* Co3Pd2 (C2/m): LDA (VWN) magnetic moment 1.18 μB per atom
* Fe2Co3Ni3 (P-4m2), under biaxial strain of -2.4% in the (001) plane: revPBE magnetic moment 1.50 μB per atom
* SrV7O12 (R-3): PBE+U magnetic moment 0.65 μB per atom
* CaMnS2 (R3m): DFT (LDA) (remark: not the ground state) magnetic moment 1.25 μB per atom
* NbV3O8 (Cm): DFT-PBE magnetic moment 0.33 μB per atom
* V2S5 (Cmmm): DFT-PBE magnetic moment 0.12 μB per atom
* CrTiHfN3 (I4mm): SCAN magnetic moment 0.31 μB per atom
* Ti3Co3Ge2Si (P-62m), +1% biaxial (0001) strain at constant perpendicular cell length: DFT-PBEsol magnetic moment 0.07 μB per atom
* NiWO4 (Cmmm), AFM stacking of FM (010) layers: optB88-vdW magnetic moment 0.00 μB per atom
* V2CN (P4/mmm), keeping the Ti2CN lattice: DFT-PBE magnetic moment 0.03 μB per atom
* antiperovskite Sm3InN: DFT-PBE magnetic moment 3.44 μB per atom
* BaGdCuSe3 (Cmcm): PBE+U magnetic moment 1.17 μB per atom
* Ni2Mn2O7 (Fd-3m): DFT-r2SCAN magnetic moment 0.73 μB per atom
* ZnRhCrO4 (P4322): PBE+U magnetic moment 0.00 μB per atom
* Na4IrO4 (I4/m), -2.4% uniaxial strain parallel to [110]: DFT (LDA) magnetic moment 0.27 μB per atom
* CaV2As2O10 (Fdd2): DFT-r2SCAN magnetic moment 0.13 μB per atom
* CdMnSe2 (R-3m), -2.4% biaxial strain in the (0001) plane: DFT-PBEsol magnetic moment 0.00 μB per atom
* Cd3CuO4 (C2/m): DFT-PBE magnetic moment 0.13 μB per atom
* Bh-ordered CoPt, at 6 GPa: DFT-PBEsol magnetic moment 1.10 μB per atom; vs experimental value: CoPt (P4/mmm) at ambient pressure: saturation moment per atom = 1.2 μB (magnetization)
* MnGa (P213): DFT-PBE magnetic moment 1.12 μB per atom
* CaSrFeBiO6 (F-43m), at 4 GPa: DFT-HSE06 magnetic moment 0.34 μB per atom
* Fe2Co3PtNi2 (Pmmm): rVV10 magnetic moment 1.45 μB per atom
* TiVSe2Te2, 2D sheet: DFT-HSE06 magnetic moment 0.26 μB per atom
* MnTiO3 (R3c), at 8 GPa: DFT-PBEsol magnetic moment 0.00 μB per atom